{"compound": "Sc₁₀Ag₈SnSi", "space_group": "I4/mmm, no. 139", "method": "r²SCAN", "volume [Å³ per atom]": 20}
{"compound": "La₅P₄Sb", "space_group": "C2/m, no. 12", "method": "GGA-PBEsol", "volume [Å³ per atom]": 28}
{"compound": "Sr2Ag3GaSn4", "space_group": "P-4m2", "method": "r²SCAN", "volume [Å³ per atom]": 25}
{"compound": "TaVCrC₂", "space_group": "R3m, no. 160", "method": "GGA-PBEsol", "volume [Å³ per atom]": 10}
{"compound": "LaPt", "space_group": "Fm-3m, no. 225", "method": "r²SCAN", "volume [Å³ per atom]": 27}
{"compound": "SmCsSe₂", "space_group": "R-3m, no. 166", "method": "CHGNet 0.3.0 (machine-learned potential)", "volume [Å³ per atom]": 35}
{"compound": "Cd₂Ge₂PSb₃", "space_group": "C2, no. 5", "method": "r²SCAN", "volume [Å³ per atom]": 29}
{"compound": "Bi2Se2Te", "space_group": "R3m", "method": "rVV10", "volume [Å³ per atom]": 32, "expt.": "Bi2Se2Te (R-3m): volume 29.43 Å³/atom (diffraction)"}